DFT results

| Crystal | Symmetry | Case | experiment | Method | Average volume per atom [Å^3/atom] |
|---|---|---|---|---|---|
| gamma′-Cu3Al | - | +0.5% biaxial strain in the (010) plane | - | DFT-PBE | 13 |
| In3Al4P3As4 | R3m | -1.6% uniaxial strain along [0001] | - | DFT-PBEsol | 24 |
| Ca3GeSe4 | Pm-3m | - | - | PET-MAD-S 1.6 (machine-learned potential) | 26 |
| Fe2SeTe | P4/nmm | +2% uniaxial strain along [110] | - | PBE+D3(BJ) | 19 |
| ordered Sc0.5In0.5N | I4_1/amd | at 15 GPa | - | DFT-PBEsol | 11 |
| zinc-blende ZnO | - | - | ZnO (P63mc): volume 11.90 Å³/atom (298 K, diffraction) | rigid-ion Morse (force field) | 12 |
| HfTiZr2O8 | P-1 | - | - | DFT-PBEsol | 12 |
| hafnium(IV) chloride (HfCl4) | P2/c | +0.75% biaxial strain in the (001) plane | unstrained HfCl4 (P2/c): volume 27.35 Å³/atom (diffraction) | DFT (LDA) | 25 |
| Pb2ZnF6 | I4/mmm | at 7.5 GPa | - | optB88-vdW | 13 |
| Sr2CdWO6 | Imm2 | - | - | PET-OMat-S (machine-learned potential) | 15 |
| CSi9 | I-4 | - | - | GFN1-xTB (tight binding) | 19 |
| K2TaBiO6 | P4/mmm | - | - | DFT-PBE | 14 |
| Hf2ZrTi3N6 | Cm | - | - | DFT-PBEsol | 11 |
| Ti5RuAlC3 | R3m | +2% uniaxial strain along [0001] | - | DFT-PBE | 13 |
| copper difluoride (CuF2) | Pbca | -1% uniaxial strain along [100] | unstrained CuF2 (P21/c): volume 11.57 Å³/atom (diffraction) | rVV10 | 11 |
| TaRuCoAl | P4mm | at 4 GPa | - | DFT-PBE | 14 |
| Sr3HfTiO7 | I4mm | +1.2% biaxial strain in the (001) plane | - | SevenNet-l3i5+D3(BJ) (machine-learned potential) | 14 |
| NaV11O17 | Cm | - | - | PBE+U | 13 |
| LiCoNbO4 | P4_322 | - | - | DFT-PBEsol | 11 |
| Fe11CuO16 | C2 | - | - | PBE+U | 11 |
| ordered NiGe0.5Si0.5 | P2_1/m | -2% biaxial strain in the (001) plane | - | DFT-PBEsol | 12 |
| γ-TiCu | P4/nmm | - | volume 14.22 Å³/atom (diffraction) | PET-MAD-S 1.6 (machine-learned potential) | 14 |
| ZrPt2NiGe4 | Pm | -1% uniaxial strain along [010] | - | DFT-PBE | 17 |
| Cu | Fm-3m | - | volume 11.81 Å³/atom (diffraction) | optB86b-vdW | 12 |
| ZrNF | F-43m | - | - | DFT-PBEsol | 11 |
| Al3NO3 | R-3m | - | - | DFT-PBEsol | 9 |
| Zn2SnGeO6 | R3 | -1% uniaxial strain along [0001] | - | rigid-ion Morse (force field) | 10 |
| Ge2Ga2Se5 | P-3m1 | at 6 GPa | - | rev-vdW-DF2 | 20 |
| YSc2N3 | C2/m | +1% biaxial strain in the (100) plane | - | DFT-r2SCAN | 13 |
| Fe4Co3Mn | Im-3m | - | - | r2SCAN+rVV10 | 11 |
| LiCrRhO4 | Imma | - | - | PBE+U | 11 |
| TiPtSe4 | P2/m | - | - | DFT (LDA) | 20 |